Calculated properties

GaAs in P4/nmm was studied in MS-PBEl, where its mean density of states in a window of roughly ±0.2 eV centred on EF equals 0.266 states/eV per atom and its average band velocity magnitude at EF equals 4.345 10⁵ m/s. Within r2SCAN meta-GGA, CaSc₂ZrO₆ in R3 (pressurized to 7.5 GPa) is found to have a volume strain εV of -4.260 %. Within r2SCAN meta-GGA, CsAuZrF₆ in C2 (in the unit cell of CsInZrF₆) (remark: doubtful: a control may not isolate what it is meant to, or may not be quite as described) is found to have a calculated band-gap energy of 2.22 eV. TiAg₂ in P6/mmm was studied in PET-OMat-S (machine-learned potential), where its E_form equals 0.08 eV/atom. When Al0.8In0.2N (alloy, P63mc) is measured, the band gap is 4.24 eV (film, along c, 300 K, spectroscopic ellipsometry). InAl4N5 in Imm2 (-1% biaxial strain in the (001) plane) was studied in r2SCAN meta-GGA, where its calculated Eg^dir equals 2.701 eV. ScZn₂SbO₆ in R3 (+3.6% axial strain in the [0001] direction) was studied in r2SCAN meta-GGA (remark: without LO-TO splitting), where its top zone-centre optical mode equals 706 cm⁻¹. NiZnGa in Amm2 was studied in HSE12s (remark: doubtful: the k-mesh, or the interpolation on it, may be too coarse), where its mean density of states in a window of roughly ±0.2 eV centred on EF equals 0.296 states/eV per atom. In experiments on Al2O3 (corundum, R-3c), the formation enthalpy is -1675.7 kJ/mol, or -3.4735 eV/atom (single crystal, 298.15 K, combustion calorimetry). Within MACE-MPA-0 (machine-learned potential), Al₂O₃ in P6₃/mmc is found to have an E_form of -3.08 eV/atom. Within Stillinger-Weber (force field), Zn₆SSe₂Te₃ in P3m1 (remark: without LO-TO splitting) is found to have a top zone-centre optical mode of 412 cm⁻¹. CdBi₂HfO₆ in R3 (in the unit cell of MgBi₂HfO₆) was studied in HSE06 hybrid DFT, where its calculated Eg^dir equals 4.325 eV. Measurements on In2Ge2O7 (C2/m) find a band gap of 4.43 eV. Within SCAN, pyrochlore In₂Ge₂O₇ is found to have a calculated Eg^dir of 2.042 eV. In experiments on GeI2 (P-6m2), the volume is 32.94 Å³/atom (diffraction). Within r²SCAN+rVV10, 1T-GeI₂ is found to have an average volume per atom of 35.5 Å³ per atom. LaFeSb2 in P4/nmm was studied in r2SCAN meta-GGA (remark: not the ground state; doubtful; without LO-TO splitting), where its top zone-centre optical mode equals 250 cm⁻¹. Ca₂ZnTe₂S in Immm was studied in DFT-LDA, where its calculated band-gap energy equals 0.59 eV. Within WC, CoPd₂Al₃ in P4/mmm is found to have a net magnetic moment μ of 0.07 Bohr magnetons per atom. Within HSE06+D3(BJ), TaZr2Te6 in P-3m1 is found to have an average volume per atom of 26.2 Å³ per atom.